First-principles data

With PBE+D3(BJ), we obtain for Sn3V2S2Se8 (#156) a magnetization M of 0.15 μB per atom.
Calculations on Mn3Co3Pt2 (#99) (+2% (001) biaxial strain, out-of-plane dimension fixed) with GGA-PBEsol (remark: not the ground state) yield a magnetization M of 2.11 μB per atom.
As measured, ScN (Fm-3m) has a highest zone-centre phonon of 340.7 cm⁻¹ (film, spectroscopic ellipsometry). With SevenNet-l3i5 (machine-learned potential), we obtain for rock-salt scandium nitride (#225) (remark: without LO-TO splitting) a highest optical phonon frequency at Γ of 303 cm⁻¹.
With GGA-PBE, we obtain for Mn6PtNi5 (#10) (-3.6% (010) biaxial strain, out-of-plane dimension fixed) a magnetization M of 2.14 μB per atom.
Calculations on NbTa2O6 (#164) (-2.4% (0001) biaxial strain) with CHGNet 0.3.0 (machine-learned potential) (remark: without LO-TO splitting) yield a highest optical phonon frequency at Γ of 490 cm⁻¹.
Calculations on titanium monosilicide (TiSi) (#216) with GGA-PBEsol yield a ΔE relative to Pnma of 1529 meV per atom.
Calculations on trigonal iron phosphate (-1.5% (11-20) biaxial strain) with GGA-PBEsol (remark: not the ground state) yield a magnetization M of 0.83 μB per atom.
With revPBE, we obtain for ScInN2 (#123) (remark: doubtful) a direction-averaged hole mass mh (harmonic mean) of 0.529 m_e.